ordered Hf0.5Ti0.5SeTe (space group P3m1), under 1.5 GPa by r2SCAN+rVV10 -> density of states within about 0.2 eV of the Fermi level 0.265 states/eV per atom
AgGaTe2 (space group I-42d), +1% biaxial strain in the (001) plane by MACE-MPA-0 (machine-learned potential) -> volume 32.0 Å³/atom [measured: unstrained AgGaTe2 (I-42d): volume 29.51 Å³/atom (diffraction)]